SevenNet-l3i5 (machine-learned potential) predicts that Ge<sub>2</sub>ScGaTe<sub>5</sub> (P3m1) (remark: doubtful: it includes the strain energy of another functional's geometry) has a heat of formation of -0.42 eV/atom. PBE gives MnMoN<sub>2</sub> (P-6m2) (remark: not the ground state) a heat of formation of -0.31 eV/atom. r²SCAN gives FeCo<sub>5</sub>Pd<sub>2</sub> (P3m1) (remark: doubtful: it includes the strain energy of another functional's geometry) a heat of formation of 0.09 eV/atom. optB88-vdW gives V<sub>2</sub>S<sub>3</sub>Te (P3m1) (remark: doubtful: it includes the strain energy of another functional's geometry) a heat of formation of -0.85 eV/atom. PET-OMat-S (machine-learned potential) gives MgCd2ZnSe4 (I-4) a heat of formation of -0.80 eV/atom. PBE predicts that Al<sub>3</sub>Sn (I4/mmm) (remark: doubtful: it includes the strain energy of another functional's geometry) has a heat of formation of 0.16 eV/atom. PBE predicts that Ca<sub>3</sub>ZrCAs<sub>2</sub> (P-6m2) has a heat of formation of -0.53 eV/atom. WC gives AuZn<sub>3</sub> (P-6m2) a heat of formation of -0.08 eV/atom. Experimentally, AuZn3 (Pm-3n) has a formation enthalpy of -93.8 kJ/mol (298 K). PET-OMAD-S+D3(BJ) (machine-learned potential) predicts that LiAsI<sub>4</sub> (C2/m) has a heat of formation of -0.88 eV/atom. PBE+U gives Gd<sub>3</sub>Pd<sub>4</sub>Si<sub>4</sub> (Immm) a heat of formation of -0.90 eV/atom. PBE predicts that Er<sub>2</sub>CoGa<sub>3</sub> (P6<sub>3</sub>/mmc) has a heat of formation of -0.58 eV/atom. PET-OMAD-S (machine-learned potential) gives AlB2-type tantalum diboride (P6/mmm) a heat of formation of -0.72 eV/atom. Experimentally, it has a formation enthalpy of -209.3 kJ/mol, or -0.7231 eV/atom (hexagonal). SevenNet-l3i5 (machine-learned potential) predicts that ordered In0.5Ga0.5AlSe3 (R3) has a heat of formation of -0.57 eV/atom. r²SCAN predicts that In<sub>3</sub>GaTe<sub>3</sub>Se (Immm) has a heat of formation of -0.37 eV/atom. LDA gives TiPtS<sub>2</sub>Se<sub>2</sub> (P2/m) a heat of formation of -0.80 eV/atom. PET-OMat-S (machine-learned potential) predicts that BAl<sub>3</sub>PSbAs<sub>2</sub> (Amm2) has a heat of formation of -0.24 eV/atom. PET-OMAD-S (machine-learned potential) gives WVB<sub>2</sub> (Pmm2) (remark: doubtful: it relaxed to a cell whose proportions differ from the given one's by over 8%) a heat of formation of -0.18 eV/atom. PET-MAD-S 1.6 (machine-learned potential) predicts that RbLuF<sub>4</sub> (R-3m) has a heat of formation of -3.94 eV/atom. PBE gives ZrSi<sub>2</sub>O<sub>6</sub> (C2) (remark: doubtful: it includes the strain energy of another functional's geometry) a heat of formation of -2.87 eV/atom. PBEsol predicts that HfTiO<sub>2</sub> (P-6) has a heat of formation of -2.85 eV/atom. r²SCAN gives M-yttrium tantalate (remark: doubtful: it includes the strain energy of another functional's geometry) a heat of formation of -3.57 eV/atom. In experiments on YTaO4 (C2/c), the formation enthalpy is -3.571 eV/atom (powder, 298 K, oxide melt solution calorimetry). PBE predicts that LiSbSeTe (P3m1) has a heat of formation of -0.52 eV/atom. r²SCAN+rVV10 predicts that Ge<sub>2</sub>BiGaTe<sub>5</sub> (P3m1) has a heat of formation of -0.13 eV/atom. revPBE predicts that CoNiSi (P6<sub>3</sub>/mmc) has a heat of formation of -0.41 eV/atom.